DFT results

crystal  space group  system  experiment  theory  electron effective mass [m_e]
KLaS2  R-3m  -  -  DFT-LDA  0.60
KTaO3  Pm-3m  -  electron mass = 0.8 m_e (perovskite, density-of-states, Seebeck coefficient)  LAK  0.44
hexagonal Li3P  P63/mmc  (11-20) plane strained biaxially by +2%  -  DFT-LDA  0.29
cubic AsGa  -  shear strain of +2.25% between the [110] and [001] directions  unstrained AsGa (zinc blende, F-43m): electron mass = 0.067 m_e (literature value)  mBJ  0.08